| formula | symmetry | system | method | remark | result | experiment |
|---|---|---|---|---|---|---|
| ordered W0.5Mo0.5SeTe | Cm | two-dimensional (2D) nanosheet, 1L | r²SCAN | - | VBM depth below vacuum 5.05 eV | - |
| HfO2 | P42/nmc | Si_{Hf} center, substitution level 1/8 | MACE-MPA-0 (machine-learned potential) | - | ΔE_sub 3.13 eV | - |
| EuB6 | Pm-3m | - | GGA-PBEsol | - | net spin moment 0.97 μB per atom | saturation moment per atom = 1 μB (cubic hexaboride) |
| C15 Cu2Mg | - | neutral v_{Cu} center, 24-atom cell, Cu-rich growth conditions | vdW-DF2 | doubtful: it includes the strain energy of another functional's geometry | defect formation enthalpy ΔH_f 0.68 eV | - |
| ordered FeGe0.5Si0.5 | Pmn21 | (010) surface plane, thickness t = 16.5 Å | GGA-PBEsol | - | net spin moment 0.76 μB per atom | - |
| SnCuO2 | P4mm | two-dimensional (2D) nanosheet, 2 ML | PBE+U | doubtful | D(E) averaged from about 0.2 eV below to about 0.2 eV above E_F 0.348 states/eV per atom | - |
| Sr2CuO2I2 | - | sheet | GGA-PBE | - | work function φ 6.13 eV | - |
| TiGeSi2N4O2 | P1 | - | GGA-PBEsol | - | average electron effective mass 1.90 m0 | - |
| ordered Mg0.5Zn0.5O | Pmmn | (100) surface plane, thickness t = 6.1 Å | GGA-PBE | doubtful: the cells may differ in a second way, such as a distortion that only some of them made, so their differences needn't come from the stated change | VBM depth below vacuum 4.44 eV | - |
| ordered Sc0.5Al0.25Ga0.25N | Cm | - | WC | - | directionally averaged hole effective mass (harmonic mean) 0.426 m0 | - |
| Ti2Nb3HfC6 | C2/m | (100) surface plane, thickness t = 13.3 Å | LDA | doubtful: it includes the strain energy of another functional's geometry | surface energy 2.03 J/m2 | - |
| ordered Mg0.5Cd0.5GeAs2 | I-4 | - | SCAN | - | theoretical band gap E_g 0.57 eV | - |
| HfSrO3 | Imma | - | r²SCAN | doubtful: it includes the strain energy of another functional's geometry | formation energy per atom -3.74 eV per atom | HfSrO3 (Pnma): formation enthalpy = -3.697 eV/atom (298 K, Kubaschewski's thermochemical tables) |
| NbVN2 | Cmc21 | (110) surface plane, thickness t = 7.9 Å | PET-OMat-S (machine-learned potential) | - | surface energy 2.65 J/m2 | - |
| gray As | R-3m | - | PET-OMat-S (machine-learned potential) | - | mean atomic volume 22.6 Å³/atom | volume = 21.33 Å³/atom (78 K, diffraction) |
| body-centered cubic V | - | neutral Va_{V} center, 32-atom simulation cell, with respect to the elemental phases | r²SCAN | - | defect formation enthalpy ΔH_f 2.46 eV | V (Im-3m): vacancy formation energy = 2.1 eV (monovacancy formation enthalpy, positron annihilation) |
| BAlSb2 | R3m | (11-20) surface plane, thickness t = 8.1 Å | LDA | - | VBM depth below vacuum 4.93 eV | - |
| AlIn3NP3 | Amm2 | neutral v_{In} center (next to 2 N and 2 P), 32-atom simulation cell, with respect to the elemental phases | GGA-PBE | - | defect formation enthalpy ΔH_f 4.03 eV | - |
| 2H-TaS2 | - | - | r²SCAN | doubtful: it includes the strain energy of another functional's geometry | formation energy per atom -1.20 eV per atom | formation enthalpy = -354 kJ/mol, or -1.223 eV/atom (powder, Kubaschewski's thermochemical tables) |
| 1T-NiTe2 | P-3m1 | neutral Ni-on-Te antisite, 27-atom cell | PW91 | - | D(E) averaged from about 0.4 eV below to about 0.4 eV above E_F 0.649 states/eV per atom | - |
| MgCd2SeTe2 | Cm | (010) surface, 11.2 Å film | HSE06@PBE | - | theoretical minimum direct energy gap 2.393 eV | - |
| TiMoTe4 | P-6m2 | Sb substituting for Te (next to 3 Mo), under +1.5% of biaxial strain in the (0001) plane, 6.25% Sb | rev-vdW-DF2 | - | a-axis lattice constant 3.691 angstrom; unit-cell parameter c 13.48 angstrom; ⟨d⟩ from the doped site to its 3 NNs 2.774 angstrom; ΔV_atom/V_atom -0.951 % | - |
| Ge2BiSbTe5 | Cm | - | HSE06 | - | theoretical minimum direct energy gap 0.339 eV | - |
| NiS | P42/mmc | (101) surface, 8.5 Å film | PET-OMat-S (machine-learned potential) | - | surface energy 0.69 J/m2 | - |